Calculated properties

crystal, symmetry, measured, theory, volume [Å³ per atom]
hexagonal Zr3NbC2N2, "P-6m2, hexagonal", -, r²SCAN, 12.1
hexagonal Hf4C2AsSe, "P-6m2, hexagonal", -, PET-OMAD-S (machine-learned potential), 15.4
monoclinic V5S8, "C2/m, monoclinic", -, r²SCAN, 17.5
orthorhombic CsO, "Cmce, orthorhombic", CsO (Immm): volume 26.11 Å³/atom (diffraction), PBEsol, 25.2